Task: estimate the GFN1-xTB (tight binding) result for WZ aluminum arsenide (biaxial ε∥ = +3%, (0001) plane).
Answer: mean atomic volume 22.7 Å3/atom
In the lab, unstrained AlAs (F-43m) shows a volume of 22.67 Å³/atom (diffraction).

Q: What does MACE-MPA-0 (machine-learned potential) give for SnHg2Se2Te (space group I4/mmm, No. 139) (remark: without LO-TO splitting)?
A: The highest-frequency Γ mode without LO–TO splitting is 133 1/cm.